According to HSE06 hybrid DFT, ordered AlSb₀.₆As₀.₄ (Cm) (biaxial ε∥ = +0.75%, (001) plane) has a volume of 27 Å³/atom.
According to r2SCAN meta-GGA, Ca₂AuBi (Fm3̄m) has a volume of 27 Å³/atom.
At the DFT-LDA level, CsTe (Pbam) shows a volume of 40 Å³/atom.
According to MS1, rock salt scandium monoselenide (Fm3̄m) (biaxial ε∥ = +2%, (001) plane) has a volume of 21 Å³/atom. Experiment gives unstrained ScSe (Fm-3m) a volume of 20.09 Å³/atom (diffraction).
At the PET-MAD-S 1.6 (machine-learned potential) level, ordered In₀.₆Al₀.₄As₀.₈Sb₀.₂ (R3m) shows a volume of 27 Å³/atom.
According to GGA-PBEsol, dhcp Pd (P63/mmc) has a volume of 15 Å³/atom. Experiment gives Pd (Fm-3m) a volume of 14.75 Å³/atom (diffraction).
According to r2SCAN meta-GGA, NaBaIrH6 (F-43m) has a volume of 13 Å³/atom.
At the SevenNet-0 (machine-learned potential) level, Ba2H2O2ClBr (P3m1) shows a volume of 24 Å³/atom.
At the r2SCAN+D3(BJ)-ATM level, Ba₂Cu₂STeSe (Cm) shows a volume of 26 Å³/atom.
According to r2SCAN meta-GGA, Ti₈Pd (I4/mmm) has a volume of 17 Å³/atom.
At the SevenNet-l3i5 (machine-learned potential) level, GeSiO4 (Cmmm) shows a volume of 9 Å³/atom.
According to mBEEF, ordered TiIn₀.₅Al₀.₅ (I4̄m2) has a volume of 18 Å³/atom.
At the GGA-PBEsol level, zinc blende gallium(III) antimonide (F4̄3m) (biaxial ε∥ = -3%, (110) plane) shows a volume of 27 Å³/atom.
According to r2SCAN meta-GGA, Mg2AsN3 (Cmc21) has a volume of 12 Å³/atom.
At the r2SCAN+D4 level, Ga₂Al₂N₃As (Cmm2) shows a volume of 13 Å³/atom.
At the MACE-MPA-0 (machine-learned potential) level, YZn₂Al₂ (Fmmm) shows a volume of 19 Å³/atom.
At the HSE06 hybrid DFT level, RuWO₄ (I4₁md) shows a volume of 11 Å³/atom.
According to r2SCAN meta-GGA, CdGaSbSe (R3m) has a volume of 29 Å³/atom.
At the r2SCAN meta-GGA level, Cd₅Hg₂S₆Se (Imm2) shows a volume of 26 Å³/atom.
According to PET-MAD-S 1.6 (machine-learned potential), Ge₂C₃ (R3m) has a volume of 11 Å³/atom.
At the DFT-LDA level, ordered K₀.₅Na₀.₅TlI₂ (P2/m) (uniaxial strain ∥ [100]: +3%) shows a volume of 38 Å³/atom.
According to TPSS, Ti2TaPb (P4/mmm) has a volume of 19 Å³/atom.
At the MACE-MPA-0 (machine-learned potential) level, Co₂Pt₂IrAl (P4mm) shows a volume of 14 Å³/atom.
According to GGA-PBEsol, ordered In₀.₄Ga₀.₆As₀.₂Sb₀.₈ (R3m) has a volume of 30 Å³/atom.
At the HSE06 hybrid DFT level, RhCoPd₂As₂ (P4̄m2) shows a volume of 14 Å³/atom.
At the DFT-LDA level, InAlP2 (P3m1) shows a volume of 22 Å³/atom.
According to HSE06 hybrid DFT, GaAl3As2BiSb (Cm) has a volume of 27 Å³/atom.
According to r2SCAN meta-GGA, LiYPdSi (F4̄3m) has a volume of 17 Å³/atom.
At the BEEF-vdW level, Sr₂SnPbSi (Pm) shows a volume of 32 Å³/atom.
According to HSE06 hybrid DFT, TaSi (Cmcm) has a volume of 15 Å³/atom.
At the MACE-MPA-0 (machine-learned potential) level, α-cristobalite SiO2 (P41212) (-0.5% biaxial strain in the (001) plane) shows a volume of 15 Å³/atom. In experiments on unstrained SiO2 (P41212), the volume is 14.36 Å³/atom (301 K, diffraction).
At the SevenNet-0 (machine-learned potential) level, B₃AlP₃As (Amm2) shows a volume of 14 Å³/atom.